{"formula": "NbZrCrN3", "sg": "I4mm", "xc": "GGA-PBE", "heat of formation [eV/atom]": -1.01}
{"formula": "CoFe3", "sg": "Cmmm", "case": "+0.75% [001] uniaxial strain", "xc": "MEAM (force field)", "mean atomic volume [Å^3/atom]": 11.6}
{"formula": "HfZrW3Ti3Si8", "sg": "Pmm2", "case": "+2.4% biaxial strain in the (001) plane", "xc": "PET-OMAD-S (machine-learned potential)", "mean atomic volume [Å^3/atom]": 15.6}
{"formula": "GST-124", "case": "2D slab, +1.5% equibiaxial in-plane strain", "xc": "GGA-PBEsol", "energy relative to the unstrained structure [meV/atom]": 3.304, "average in-plane stress (tensile positive) [N/m]": 1.615}
{"formula": "Na2ClI", "sg": "R-3m", "xc": "LDA", "mean atomic volume [Å^3/atom]": 25.4}
{"formula": "Ti5MnSn5", "sg": "Immm", "xc": "GGA-PBE", "mean atomic volume [Å^3/atom]": 19.6}
{"formula": "smithsonite (zinc(II) carbonate)", "sg": "R-3c", "xc": "GGA-PBEsol", "lattice parameter a [Å]": 4.659, "c-axis lattice parameter [Å]": 14.89, "ρ_calc [g/cm3]": 4.462, "avg. NN distance rNN [Å]": 1.453, "experiment": "a = 4.652, c = 15.025 Å (calcite type), density = 4.4 g/cm³ (298 K)"}
{"formula": "AlInO3", "sg": "R3m", "xc": "PBE+D3(BJ)", "lowest Γ-point phonon frequency excluding acoustic modes (imaginary reported as negative) [cm^-1]": 179.8}
{"formula": "Si2GeC", "sg": "P-4m2", "xc": "SCAN", "DOS near EF (about ±0.2 eV) [states/eV per atom]": 0.166, "mean magnitude of the group velocity on the Fermi surface [10⁵ m/s]": 4.685}
{"formula": "ordered SnTe0.5S0.5", "sg": "P4/mmm", "xc": "GGA-PBEsol", "theoretical VBM–CBM gap [eV]": 0.00}
{"formula": "Mg2CdZn3O6", "sg": "P3m1", "xc": "MACE-MPA-0 (machine-learned potential)", "bulk elastic modulus [GPa]": 113}
{"formula": "carborundum", "sg": "Imm2", "xc": "LDA", "DOS near EF (about ±0.2 eV) [states/eV per atom]": 0.189}
{"formula": "ordered Sn1.5Si0.5C", "sg": "P3m1", "case": "+2.4% (0001) biaxial strain", "xc": "LDA", "DOS near EF (about ±0.2 eV) [states/eV per atom]": 0.331}
{"formula": "BaCaAu2Si2", "sg": "Pmm2", "case": "-1.5% uniaxial strain along [001]", "xc": "GGA-PBEsol", "mean atomic volume [Å^3/atom]": 24.2}
{"formula": "Al3InP4", "sg": "P-43m", "case": "-0.5% uniaxial strain along [001]", "xc": "GGA-PBEsol", "remark": "without LO-TO splitting", "highest Γ-point phonon frequency [cm^-1]": 425}
{"formula": "SnZrS4", "case": "2D slab, at the lattice parameters of ZrSnSe4", "xc": "GGA-PBEsol", "ionization potential [eV]": 6.68}
{"formula": "ordered Mg0.5Zn0.5O", "sg": "P-4m2", "case": "+1.5% biaxial strain parallel to (001), zero out-of-plane strain", "xc": "HSE06@PBE", "theoretical direct gap Eg,dir [eV]": 3.483, "experiment": "Mg0.5Zn0.5O (alloy, P63mc): band gap = 4.5 eV (film)"}
{"formula": "bismuth oxyselenide", "sg": "I4/mmm", "xc": "GGA-PBE", "theoretical VBM–CBM gap [eV]": 0.53}
{"formula": "Cd2SnCuO4", "sg": "P4mm", "xc": "GGA-PBE", "DOS near EF (about ±0.2 eV) [states/eV per atom]": 0.150}
{"formula": "ordered Ge0.5Si0.5O2", "sg": "I-4", "case": "+2.4% (110) biaxial strain", "xc": "revTPSS", "remark": "doubtful", "mh* (harmonic average over directions) [m₀]": 4.834}
{"formula": "Cs3Cl2Br", "sg": "P-6m2", "xc": "HSE06@PBE", "theoretical direct gap Eg,dir [eV]": 5.482}
{"formula": "AlB2-type VB2", "sg": "P6/mmm", "case": "+1.6% uniaxial strain along [1-100]", "xc": "GGA-PBE", "DOS near EF (about ±0.2 eV) [states/eV per atom]": 0.413, "mean magnitude of the group velocity on the Fermi surface [10⁵ m/s]": 4.814, "energy relative to the unstrained structure [meV/atom]": 3.791, "uniaxial normal stress (compression negative) [GPa]": 9.671}
{"formula": "Sc5YN6", "sg": "P-3m1", "xc": "GGA-PBEsol", "DOS near EF (about ±0.4 eV) [states/eV per atom]": 0.042}
{"formula": "Ti2SrCaO6", "sg": "P4/mmm", "xc": "LAK", "remark": "doubtful: it includes the strain energy of another functional's geometry", "heat of formation [eV/atom]": -3.48}
{"formula": "lead monotelluride", "sg": "Pm-3m", "xc": "rSCAN", "DOS near EF (about ±0.4 eV) [states/eV per atom]": 0.494}
{"formula": "ordered SnSe0.25Te0.75", "sg": "P4/mmm", "case": "-1.5% (001) biaxial strain", "xc": "GGA-PBEsol", "remark": "doubtful", "energy relative to the unstrained structure [meV/atom]": 6.470}
{"formula": "hcp elemental tin", "sg": "P63/mmc", "case": "at 1.5 GPa", "xc": "WC", "DOS near EF (about ±0.2 eV) [states/eV per atom]": 0.492}
{"formula": "aluminum(III) oxide", "sg": "R-3", "case": "-1% [0001] uniaxial strain", "xc": "GW (G₀W₀@PBE)", "theoretical direct gap Eg,dir [eV]": 8.639, "experiment": "unstrained Al2O3 (corundum, R-3c): band gap = 9.1 eV (300 K, normal-incidence specular reflectance)"}
{"formula": "B2 AlIr", "sg": "Pm-3m", "xc": "rev-vdW-DF2", "mean magnitude of the group velocity on the Fermi surface [10⁵ m/s]": 4.461, "Voigt–Reuss–Hill shear modulus [GPa]": 92.48, "VRH-averaged elastic modulus E [GPa]": 244.6, "elastic constant C11 [GPa]": 303.9, "elastic constant C12 [GPa]": 192.8, "elastic constant C44 [GPa]": 130.1}
{"formula": "BiBa2ScO6", "sg": "P4/mmm", "case": "ordered, space group P4/mmm, 67% unlike pairs", "xc": "GGA-PBEsol", "heat of formation [eV/atom]": -2.45}
{"formula": "BiSb5Te9", "case": "sheet, +2% uniaxial strain along a shortest lattice vector", "xc": "HSE06@PBE", "ionization potential [eV]": 5.31}
{"formula": "PbCs2GeI6", "sg": "Fm-3m", "case": "+3% (001) biaxial strain", "xc": "PET-OMat-S (machine-learned potential)", "energy relative to the unstrained structure [meV/atom]": 9.899, "⟨σ∥⟩ (tension positive) [GPa]": 1.022}